Simulation summary

DFT (r2SCAN) run on SnGeSiN4 [P2_1/m], Ga dopant on a Sn site, site fraction 1/4 finished: M_tot per cell = 1 μ_B, largest local spin magnetic moment μ_spin = 0.249 μ_B
DFT (r2SCAN) run on wurtzite SnC [P6_3mc] finished: volume per atom = 16.0 Å^3/atom
DFT (PBE) run on Y3NbO7 [Cmcm] (remark: doubtful) finished: electron effective mass = 1.88 m_e
PET-MAD-S 1.6+D3(BJ) (machine-learned potential) run on Mo3S4Se2 [Cm], sheet, 1 layer finished: cleavage energy = 0.45 J m-2
DFT (PBE) run on TiPdSi2(010) surface [Pmc2_1], slab thickness = 14.4 Å finished: calculated energy gap = 0.00 eV
revTPSS run on CrVO4-type PVO4 [Cmcm] (remark: not the ground state) finished: largest local spin magnetic moment μ_spin = 1.841 μ_B; vs experiment: ordered moment 0.8 μB (for V, 2 K, neutron powder diffraction)
DFT (PBEsol) run on Zn3S2Se [Cm] finished: volume per atom = 20.2 Å^3/atom
DFT (LDA) run on Be5ZnO6 [Cm], neutral Be vacancy (site 5 of 5), periodic cell with 36 atoms finished: mean radial displacement of the defect's first coordination shell (positive outward) = 0.244 Å, largest displacement of a host atom = 0.254 Å
DFT (PBEsol) run on zinc blende SnGe(110) surface, H-capped slab of thickness 6.5 Å finished: E_surf with the bulk solid and H2 molecules as reference states = 0.427 J m-2
HSE06@PBE run on Ga3PAs2 [I-4m2], (100) surface, 4.0 Å film finished: E_vac − E_CBM = 3.37 eV
DFT (PBEsol) run on W6Re [P-1], Mo dopant on a Re site, site fraction 1/4 finished: D(E) averaged from about 0.4 eV below to about 0.4 eV above EF = 0.596 states/eV per atom
DFT (PBE) run on Ba3HfTi2O9 [Pmm2], neutral Ba vacancy (site 2 of 2), 30-atom cell finished: mean radial displacement of the defect's first coordination shell (positive outward) = 0.030 Å, largest displacement of a host atom = 0.109 Å
DFT (PBEsol) run on anatase-type ZrO2(110) surface [I4_1/amd], slab thickness = 8.5 Å finished: ionization energy = 6.35 eV
DFT (PBEsol) run on B1 NaI(110) surface, slab thickness = 4.5 Å finished: E_vac − E_CBM = 2.30 eV; vs experiment: NaI (Fm-3m): electron affinity 1.5 eV
DFT (PBE) run on CdZnTe2 [P3m1], In dopant on a Cd site (site 1 of 3), site fraction 1/9 (remark: doubtful) finished: substitution energy = 0.84 eV
DFT (LDA) run on Bi2S3 [R-3m], Sb dopant on a S site (3-fold site), x_Sb = 4.76% finished: calculated occupied-unoccupied gap = 0.000 eV